Simulation summary

When PbBi2S4 (Pnma) is measured, the volume is 25.19 Å³/atom (diffraction). revTPSS predicts that galenobismutite (PbBi$_2$S$_4$) has a volume of 24.9 Å3/atom. revPBE+D3 predicts that CaZn$_2$ [No. 74] has a volume of 19.8 Å3/atom. Experiment gives CdSnP2 (I-42d) a refractive index of 3.1 (chalcopyrite, at 1600 nm). HSE gives chalcopyrite CdSnP2 [I-42d] (on the r2SCAN+rVV10 structure) (remark: on the structure from r²SCAN+rVV10, of the electrons alone, at long wavelengths) a n of 3.12 and a refractive index anisotropy (Δn) of 0.0368. In the lab, Sm (R-3m) shows an ordered moment of 0.1 μB (rhombohedral, for Sm). r2SCAN0 gives alpha-Sm [R-3m] (remark: 4f moments left out) a Sm spin moment of 0.35 μB. When LiAl(PO4)(OH) (P-1) is measured, the refractive index is 1.629 (at 589 nm, middle principal value). revPBE predicts that LiAl(PO4)(OH) [P-1] (remark: of the electrons alone, at long wavelengths) has a n of 1.65 and a refractive index anisotropy (Δn) of 0.0317. r2SCANh gives perovskite RbCoF$_3$ a volume of 13.8 Å3/atom. In the lab, BaMoO4 (I41/a) shows a volume of 16.67 Å³/atom (298 K, diffraction). revPBE+D3 predicts that scheelite-type BaMoO$_4$ [No. 88] has a volume of 17.0 Å3/atom. Experimentally, TlInTe2 (I4/mcm) has a = 8.478, c = 7.186 Å (diffraction). GGA-PBEsol gives TlSe-type TlInTe$_2$ an a of 8.406 Å and a c lattice constant of 7.130 Å. optB88-vdW gives RuO$_2$ [No. 136] a magnetization M of 0.00 μB/atom. r2SCAN0 predicts that BaHgS$_2$ [No. 26] has a calculated E$_{gap}$ of 2.85 eV. Experimentally, CuCl (F-43m) has a band gap of 3.43 eV (zincblende, direct, Gamma6-Gamma7). r2SCAN0 gives zinc blende CuCl (at the r²SCAN equilibrium geometry) a calculated E$_{gap}$ of 3.38 eV. As measured, LaAg (Pm-3m) has a volume of 26.58 Å³/atom (diffraction). revPBE+D3 predicts that CsCl-type LaAg [Pm-3m] has a volume of 26.3 Å3/atom. When MnP4 (monoclinic 8-layer (8L), C2/c) is measured, the band gap is 0.28 eV (single crystal, thermal gap, twice the resistivity activation energy, resistivity vs temperature). DD-RSH-CAM predicts that 2-MnP4 [P-1] (on the r2SCAN structure) has a calculated min. direct gap of 1.94 eV. In experiments on Co3O4 (Fd-3m), a = 8.09 Å (H1_1 (spinel type), diffraction). optB86b-vdW gives cubic Co$_3$O$_4$ an a of 8.050 Å. revPBE+D3 predicts that L12 Ni$_3$Al has a volume of 10.8 Å3/atom. MS2 gives Re$_3$B [No. 63] a heat of formation of -0.16 eV/atom.